DFT results

Formula; Symmetry; System; Theory; Remark; Result; experimental value
YLiRb2Cl6; Fm-3m; -; HSE06; -; volume per atom 28 Å^3/atom; -
TaV3Ga2C2; P3m1; -; OFR2; -; computed electronic band gap 0.0 eV; -
ordered Mg0.25Zn0.75O; I-42m; under uniaxial strain of -0.5% in the [100] direction; r2SCAN; -; "total energy per atom referenced to zero strain 0.063 meV atom⁻¹; applied uniaxial stress (σ > 0 for tension) -0.288 GPa"; -
Sr2Ba3N2S2; Cm; -; AM05; doubtful: it includes the strain energy of another functional's geometry; Sr5N2S2–Ba5N2S2 mixing energy (C2/m endmembers as reference) 10.9 meV atom⁻¹; -
LuAcO2Se; C2/m; -; r2SCAN; -; "orientationally averaged electronic relative permittivity εr,∞ 5.107; mean long-wavelength refractive index 2.260"; -
ordered PbCdS1.5Te0.5; Pm; -; HISS; -; computed electronic band gap 1.9 eV; -
FeMnSi8; Cmmm; -; r2SCAN; -; formation energy 0.0 eV/atom; -
B2 caesium iodide; -; under 1 GPa; LDA; -; "shear modulus (VRH average) 12.25 GPa; Young's modulus E in the Hill approximation 31.00 GPa; C11 35.09 GPa; C12 15.52 GPa; C44 14.23 GPa"; "CsI (CsCl type, Pm-3m) at ambient pressure: C11 24.5 GPa (single crystal, 298 K), C12 6.61 GPa (single crystal, 298 K); CsI (Pm-3m) at ambient pressure: C44 8.25 GPa (single crystal, 4.2 K); CsI (cubic, Pm-3m) at ambient pressure: shear modulus 7.1 GPa (293 K, polycrystalline average calculated from single-crystal elastic data), Young's modulus 18 GPa (293 K, polycrystal average from single-crystal data)"
ordered Si0.5Ge0.5O2; I-4m2; -; PBEsol+D3(BJ); -; volume per atom 10 Å^3/atom; -
La3AsS2; Immm; -; HSEsol; -; volume per atom 26 Å^3/atom; -
SnPt7; Fm-3m; -; LAK; -; volume per atom 17 Å^3/atom; -
AlGaInAs3; C2221; -; r2SCAN; -; hole effective mass (harmonic mean over directions) 0.157 m0; -